First-principles data

## Al5PAs3Sb in R3m, #160
PET-OMat-S (machine-learned potential) results
lowest optical-branch frequency at the BZ center (negative for an imaginary mode): 44.09 cm^-1
lattice thermal conductivity (κxx + κyy + κzz)/3 at 300 K: 25.55 W/m-K
κL (⊥ c, 300 K): 31.83 W/m-K
average lattice thermal conductivity of the isotopically pure crystal at 300 K: 25.71 W/m-K

## Cd2SO in Cm
vdW-DF-cx results
remark: doubtful: it includes the strain energy of another functional's geometry
mixing enthalpy with respect to P63mc CdS and P63mc CdO: 53.24 meV/atom

## BiCs2OF5 in I4mm, #107, at the lattice parameters of Cs2VOF5
HSE06 results
calculated band-gap energy: 3.50 eV

## MoV2TaSe6 in R3, #146, at 5 GPa
PBEsol results
cell volume per atom: 18.0 Å3/atom

## Sn9Si in I-4, #82
MACE-MPA-0 (machine-learned potential) results
C44: 14.10 GPa
Γ-point frequency of the computational cell's topmost phonon branch: 267.8 cm^-1
νH: 0.358
empirically estimated Vickers hardness: 1.789 GPa
longitudinal acoustic velocity (polycrystalline average): 3.145 km/s
speed of sound (shear waves, polycrystal): 1.480 km/s

## TlCs2PO4 in Imm2, #44
r2SCAN results
mean high-frequency relative permittivity: 3.114
n∞ (orientational average): 1.765

## Cu2SiCl6 in R3, #146
LDA results
effective mass of electrons: 0.49 mₑ

## SnPd2Nb in Fm-3m, #225
HSE06 results
calculated band-gap energy: 0.00 eV

## PtAu2In in I-4m2
HSEsol+SOC results
cell volume per atom: 16.9 Å3/atom

## MoCu2Al in P4mm
PBEsol results
cell volume per atom: 13.0 Å3/atom

## CuAsSe in P-3m1, #164
PET-OMat-S (machine-learned potential) results
cell volume per atom: 22.1 Å3/atom
observed: CuAsSe (Pbcn): volume 21.29 Å³/atom (diffraction)

## InScY2N4 in P4/mmm, #123, -1.5% biaxial strain parallel to (001)
vdW-DF3-opt1 results
strain energy: 7.652 meV/atom
avg. in-plane stress (+ = tension): -6.178 GPa